Calculated properties

crystal  symmetry  system  functional  remark  lattice thermal conductivity along the c axis at 300 K [W/(m K)]  expt.
InGa3P3Sb  P3m1  -  r2SCAN  doubtful  18.58  -
Mg3CdZn2O6  P3m1  -  PBEsol  doubtful: two programs disagree under PBEsol  3.721  -
Mg2HgZn3Se6  P3m1  -  r2SCAN  doubtful  0.809  -
Al2CO  R-3m  -  r2SCAN  doubtful  14.10  -
In2Al4P5Sb  P3m1  -  PBEsol  doubtful  8.400  -
In2Ga2Al3N7  R3m  -  r2SCAN  doubtful  28.70  -
MgZn6S7  R3m  -  r2SCAN  doubtful  16.46  -
Cd3ZnSeTe3  R3m  -  PBEsol  doubtful  3.127  -
Mg2CdZnTe4  I-42m  -  PBEsol  doubtful  5.009  -
Ba2MgB2O6  R-3m  -  r2SCAN  doubtful  2.453  -
In4PAsSb2  R3m  -  PBEsol  doubtful; metallic, and in good metals electrons carry most of the heat; the lattice part leaves out scattering by electrons, so may be too high  5.433  -
tungstenite (WS2)  P63/mmc  -  r²SCAN+D3(BJ)  doubtful: two programs disagree under rVV10  3.515  thermal conductivity 2.9 W/(m K) (along c, 295 K, frequency-domain thermoreflectance)
Mg2HgZnSe4  R3m  -  r2SCAN  doubtful: two programs disagree under PBEsol  0.762  -
Ga2S2Te  I41md  -  PBEsol  doubtful  3.028  -
YZnAsO  P4/nmm  -  PBEsol  doubtful: two programs disagree under PBEsol  2.877  -
MgBe2Zn2Te5  R3m  -  r2SCAN  doubtful  7.302  -
La2CN2O2  P-3m1  -  r2SCAN  doubtful  4.746  -
Al7P2AsSb4  R3m  -  PBEsol  doubtful  17.58  -
Mg2SeI2  P-3m1  -  r²SCAN+D3(BJ)  doubtful  0.613  -
Ga2AlAs3  P3m1  at a pressure of 1 GPa  PBEsol  doubtful: two programs disagree under PBEsol  27.77  -
ZnPbAs2  R3m  -  PBEsol  doubtful; metallic, and in good metals electrons carry most of the heat; the lattice part leaves out scattering by electrons, so may be too high  5.710  -
LiYOS  P4/nmm  -  PBEsol  doubtful: two programs disagree under PBEsol  3.829  -
CuAu-ordered GaAlN2  P-4m2  at a pressure of 12 GPa  r2SCAN  doubtful: two programs disagree under PBEsol  160.1  -
CsRbCd2As2  P4mm  -  PBEsol  doubtful: two programs disagree under PBEsol  0.587  -